Simulation summary

SrAuSi3 (space group I4mm), neutral Si-on-Au antisite, 25-atom cell by r2SCAN meta-GGA -> mean density of states in a window of roughly ±0.4 eV centred on E_F 0.221 states/eV per atom
orthorhombic PtSi (space group Pnma), (100) surface, 5.6 Å film by rev-vdW-DF2 (remark: doubtful: it includes the strain energy of another functional's geometry) -> surface energy 1.76 J/m^2
WMoS3Se (space group P3m1), Fe incorporated on the Mo sublattice (Fe_Mo), 1 in every 4 substituted by PBE+D3(BJ) -> energy of substitution 2.83 eV
Mo3CrN4 (space group P-3m1), In substituting for Cr, 1 in 4 by optB88-vdW -> mean density of states in a window of roughly ±0.4 eV centred on E_F 0.474 states/eV per atom
LuScGaAlO6 (space group R3) by DFT (PBE) -> volume per atom 10.8 Å^3/atom
InAlPAs (space group Pm), neutral In antisite on the As site (In_As) (site 2 of 3), pure-element reservoirs, 24-atom supercell by r2SCAN meta-GGA (remark: doubtful: it includes the strain energy of another functional's geometry) -> E_f 2.92 eV
Pb2HfZrO6 (space group Imm2) by r2SCAN meta-GGA -> avg. distance from Hf to its 6 NNs 2.080 Å
SiGe (space group R-3m) by MACE-MPA-0 (machine-learned potential) -> formation energy 0.00 eV per atom
Li4RhH4 (space group I4/m), Ir substituting for Rh, 1 in 4 by DFT (PBE) -> mean density of states in a window of roughly ±0.4 eV centred on E_F 0.136 states/eV per atom
Pb4TeS3 (space group Pm-3m) by PET-OMat-S (machine-learned potential) -> formation energy -0.45 eV per atom
magnesium metasilicate (space group C2/m), (100) face, 6.2 Å thick by DFT (PBEsol) -> ionization energy 7.76 eV
Al5In3Ga4Te2Se10, sheet by r2SCAN meta-GGA (remark: doubtful) -> ionization energy 5.81 eV
2H-WS2 (space group P63/mmc), sheet, 1 layer by DFT-LDA -> ionization energy 5.95 eV; vs observed: WS2 (R3m): ionisation energy = 5.74 eV (film, 1 layer)
dihafnium sulfide (space group Cmcm), Br incorporated on the S sublattice (Br_S), -0.75% biaxial strain in the (11-20) plane, 1/8 doping by DFT (PBE) -> a 3.422 Å, b 5.814 Å, c 11.70 Å, mean dopant-site bond length (CN = 6) 2.720 Å, relative variation of the volume per atom 0.460 %
SnGe2Sb6S3Te9 (space group Cm) by r2SCAN+rVV10+SOC (remark: doubtful: it includes the strain energy of another functional's geometry) -> formation energy -0.15 eV per atom
zinc-blende ZnSe (space group F-43m), (110) surface, 12.2 Å film by r2SCAN meta-GGA -> E_vac − E_CBM 3.86 eV; vs observed: electron affinity = 4.12 eV ((110) face, photoemission ionisation energy minus band gap)
SnGeSi (space group C2/m), (001) face, film thickness: 5.3 Å, termination: H by DFT (PBEsol) -> distance between the slab's top and bottom atomic planes, not counting H 3.860 Å, d_min (non-H atoms only) 2.356 Å
Co2NiCu (space group C2/m) by DFT (PBEsol) -> net spin moment 0.98 μ_B/atom
Cu2GaBi (space group P-6m2) by SevenNet-l3i5 (machine-learned potential) -> volume per atom 19.0 Å^3/atom
ZrTiSi2O8 (space group P1) by DFT (PBEsol) -> volume per atom 21.4 Å^3/atom
Sc4InN5 (space group Immm), (010) face, 4.5 Å thick by SevenNet-l3i5 (machine-learned potential) -> surface energy 0.91 J/m^2
CdZnCl4 (space group C2/m), sheet, 1 layer by HSE06@PBE -> calculated band gap 5.43 eV
ScAlPAs (space group Pmn21), neutral interstitial P (P_i), pure-element reservoirs, 32-atom supercell by PET-OMAD-S (machine-learned potential) -> E_f 0.82 eV
hafnium nitride (space group P63/mmc), (10-10) face, 5.4 Å thick by r2SCAN meta-GGA -> surface energy 2.09 J/m^2
Pt2CuAl (space group P4/mmm), neutral Cu vacancy, 32-atom cell, from the pure elements by PET-OMat-S (machine-learned potential) -> E_f 1.05 eV
InGa2Al3Sb6 (space group C2) by PET-OMat-S+D3(BJ) (machine-learned potential) -> volume per atom 29.9 Å^3/atom
molybdenum disilicide, (100)-oriented film, thickness ~8 Å, W replacing the outermost Mo atoms by DFT (PBEsol) -> mean density of states in a window of roughly ±0.2 eV centred on E_F 0.574 states/eV per atom
silver aluminum telluride (space group I-42d), Ge incorporated on the Al sublattice (Ge_Al), 1 in every 10 substituted by r2SCAN meta-GGA -> energy of substitution 1.97 eV
PtPdGeSi (space group Pmc21) by DFT (PBEsol) -> volume per atom 15.4 Å^3/atom
Mn2NiZn (space group P4/mmm) by SevenNet-0 (machine-learned potential) -> volume per atom 13.0 Å^3/atom
Sn2Si7C (space group P1), neutral Sn vacancy (V_Sn) (site 2 of 2), pure-element reservoirs, 30-atom supercell by RPBE (remark: doubtful: it includes the strain energy of another functional's geometry) -> E_f 0.45 eV
arsenic telluride, neutral Te vacancy (V_Te) (site 2 of 2) in a sheet, supercell of 30 atoms by HSE06@PBE -> ionization energy 5.31 eV